RbCl (rubidium chloride) [P63/mmc] by PBEsol => volume 43 Å³/atom [experiment: RbCl (Fm-3m): volume 35.63 Å³/atom (diffraction)]
TmAg2In [Fm-3m] by PBE => mean density of states in a window of roughly ±0.2 eV centred on E_F 3.302 states/eV per atom, average v_F 1.012 10⁵ m/s, spin polarization near the Fermi level -86.73 %, max. atomic spin moment m_s 1.356 μB
LiNiSn2O6 [C2/c] by PBE+U => a-axis lattice constant 11.31 Å, unit-cell parameter b 8.229 Å, c-axis lattice parameter 5.924 Å, ∠(a, c) of the conventional cell 112.3 °
KSrZrNbO6 [P42/mmc] by LDA (remark: doubtful: it includes the strain energy of another functional's geometry) => energy difference ΔE with respect to the F-43m ordered configuration 8.413 meV/atom
CuBiCl4 [Cmmm] by PBE (remark: doubtful) => unit-cell parameter b 9.750 Å, c-axis lattice parameter 3.861 Å
NbS2 (niobium(IV) sulfide), 2D slab by PBE => work function φ 6.2 eV
omega-titanium by MEAM (force field) => volume 18 Å³/atom [experiment: Ti (P63/mmc): volume 17.64 Å³/atom (diffraction)]
PdNi2ZnSb4 [P2/m], (100) plane strained biaxially by -1.5% by PBE => maximum first-shell bond length around zinc 2.851 Å, perpendicular strain ε_⊥ along the (100) normal 1.391 %